Simulation summary

Crystal, Symmetry, System, Method, Remark, Result, measured
Cd1 Pb1 S1 Te1, "Pmm2, #25", "neutral Cd-on-Te antisite defect (CdTe) (next to 2 Cd and 4 Pb), 32-atom cell", HISS+SOC, -, calculated max. energy gap near EF 0.473 eV; calculated electronic gap between occupied and empty levels 0.473 eV, -
Al1 In1 P1 Sb1, "P3m1, #156", "Pb incorporated on the Al sublattice (PbAl), 1 in 9", r2SCAN, -, calculated max. energy gap near EF 0.312 eV; calculated electronic gap between occupied and empty levels 0.000 eV, -
Al6 As7 Ga1, "I4̄m2, #119", "neutral H interstitial defect (Hᵢ), 28-atom cell", HSE06, doubtful, calculated max. energy gap near EF 1.659 eV, -
Ba4SeTe3, Pmmm, -, r²SCANh, -, calculated max. energy gap near EF 2.478 eV; calculated electronic gap between occupied and empty levels 2.478 eV, -
Ba1 Cr2 O8 Tl2, "R3̄m, #166", "neutral interstitial O (Oᵢ), 26-atom cell", r2SCAN, doubtful, calculated max. energy gap near EF 1.346 eV, -
Bi1 K3 Nb2 O9, "P3̄m1, #164", -, DD-RSH-CAM, -, calculated max. energy gap near EF 3.326 eV; calculated electronic gap between occupied and empty levels 3.326 eV, -
Ba2InSbSe5, P21, "Cl substituting for Se (next to 1 In and 2 Sb), 1 in 20", HSE06, "doubtful: the cells may differ in a second way, such as a distortion that only some of them made, so their differences needn't come from the stated change", calculated max. energy gap near EF 1.251 eV; calculated electronic gap between occupied and empty levels 0.000 eV, undoped Ba2InSbSe5 (Cmc21): band gap = 1.92 eV (powder)
Mo2 S1 Te3, -, sheet, PBEsol, -, calculated max. energy gap near EF 1.107 eV; calculated electronic gap between occupied and empty levels 1.107 eV, -
Al2 As3 Ga3 Sb2, "Imm2, #44", -, DD-r²SCANH, -, calculated max. energy gap near EF 1.144 eV; calculated electronic gap between occupied and empty levels 1.144 eV, -
c-BP, -, -, DD-RSH-CAM, -, calculated max. energy gap near EF 1.977 eV; calculated electronic gap between occupied and empty levels 1.977 eV, band gap = 2.0 eV (zinc blende)
H2Pb3O3I2, P-1, "neutral H vacancy, 40-atom cell", PBEsol, -, calculated max. energy gap near EF 2.046 eV; calculated electronic gap between occupied and empty levels 0.000 eV, -
Pt3TeS2Se3, -, "P substituting for Se (site 3 of 3) in a sheet, 1 in 9", PBEsol, -, calculated max. energy gap near EF 0.728 eV; calculated electronic gap between occupied and empty levels 0.000 eV, -
In3 N1 P2, "I4̄m2, #119", "Ga incorporated on the In sublattice (GaIn) (next to 2 N and 2 P), 1 in 15", HSE06, -, calculated max. energy gap near EF 0.352 eV; calculated electronic gap between occupied and empty levels 0.352 eV, -
chalcopyrite ZnSnP2, I-42d, -, WC, -, calculated max. energy gap near EF 0.728 eV; calculated electronic gap between occupied and empty levels 0.728 eV, "band gap = 1.45 eV (chalcopyrite, 300 K, direct, undoped)"
Bi1 Mg2 O6 Rh1, "R3, #146", "Ti incorporated on the Rh sublattice (TiRh), 1 in 4", r2SCAN, -, calculated max. energy gap near EF 1.112 eV; calculated electronic gap between occupied and empty levels 0.000 eV, -
Hg1 S5 Se2 Zn6, "Cm, #8", -, HSE06, -, calculated max. energy gap near EF 1.228 eV; calculated electronic gap between occupied and empty levels 1.228 eV, -
cubic BaZrO₃, -, -, LDA, -, calculated max. energy gap near EF 3.114 eV; calculated electronic gap between occupied and empty levels 3.114 eV, "band gap = 4.74 eV (cubic perovskite, UV-visible transmittance)"
ScInGaN3, C2/m, "neutral N vacancy (next to 3 Ga, 1 In and 2 Sc), 24-atom cell", HSE06, -, calculated max. energy gap near EF 0.566 eV; calculated electronic gap between occupied and empty levels 0.000 eV, -
O8 Ti1 Zr3, "P4̄3m, #215", "N incorporated on the O sublattice (NO) (4-fold site), 12.5% N", mBJ, -, calculated max. energy gap near EF 2.749 eV; calculated electronic gap between occupied and empty levels 0.000 eV, -
PbSnSSe, P21/m, "neutral S-on-Pb antisite, 32-atom cell", HSE06, -, calculated max. energy gap near EF 0.717 eV; calculated electronic gap between occupied and empty levels 0.026 eV, -
Hg3ZnS4, P-43m, "neutral Zn vacancy, 32-atom cell", r2SCAN, -, calculated max. energy gap near EF 0.641 eV; calculated electronic gap between occupied and empty levels 0.000 eV, -
In3 N8 Sc5, "Fmm2, #42", "neutral N vacancy defect (VN) (site 2 of 4), 32-atom cell", LDA, -, calculated max. energy gap near EF 0.964 eV; calculated electronic gap between occupied and empty levels 0.000 eV, -
Mo4S5Se2Te, -, "neutral Se vacancy (site 2 of 2) in a sheet, 36-atom cell", HISS, -, calculated max. energy gap near EF 1.609 eV; calculated electronic gap between occupied and empty levels 1.609 eV, -
La2CN3Cl, Cmmm, "Se substituting for Cl, 1 in 4", HSE06, "doubtful: a hybrid seldom loses a moment, so this one has probably kept a false state from its start", calculated max. energy gap near EF 2.605 eV; calculated electronic gap between occupied and empty levels 0.000 eV; net magnetic moment of the simulation cell (spin only) 0.000 μB; maximum spin magnetic moment on a single atom 0.000 μB, -
Ni1 Pt1 Si2 Ti2, "R3m, #160", -, HSE06, -, calculated max. energy gap near EF 1.288 eV; calculated electronic gap between occupied and empty levels 1.288 eV, -
As5 Ga6 P1, "Pmm2, #25", -, OFR2, -, calculated max. energy gap near EF 0.809 eV; calculated electronic gap between occupied and empty levels 0.809 eV, -
Hg1 S2 Zn1, "I4̄2d, #122", -, r2SCAN, -, calculated max. energy gap near EF 0.980 eV; calculated electronic gap between occupied and empty levels 0.980 eV, -
orthorhombic InS, Pnnm, "Pd substituting for In, 1 in 16", DD-RSH-CAM, doubtful, calculated max. energy gap near EF 1.129 eV; calculated electronic gap between occupied and empty levels 1.129 eV, "undoped InS (β, orthorhombic, Pnnm): band gap = 2.07 eV (indirect)"
Cd4 Mg1 S5, "I4̄m2, #119", "I incorporated on the S sublattice (IS) (site 2 of 3), 1 in 15", optB88-vdW, -, calculated max. energy gap near EF 1.272 eV; calculated electronic gap between occupied and empty levels 0.000 eV, -
As1 Ca2 H1, "Cmcm, #63", "Pb incorporated on the Ca sublattice (PbCa) (12-fold site), 1 in 16", optB88-vdW, -, calculated max. energy gap near EF 1.290 eV; calculated electronic gap between occupied and empty levels 1.290 eV, -
Al3 Ga4 Sb7, "P1, #1", -, PBE0, -, calculated max. energy gap near EF 1.871 eV; calculated electronic gap between occupied and empty levels 1.871 eV, -
2H-CuAlO₂, "P6₃/mmc, #194", "Ag incorporated on the Cu sublattice (AgCu), 1 in 8", BEEF-vdW, -, calculated max. energy gap near EF 1.907 eV; calculated electronic gap between occupied and empty levels 1.907 eV, -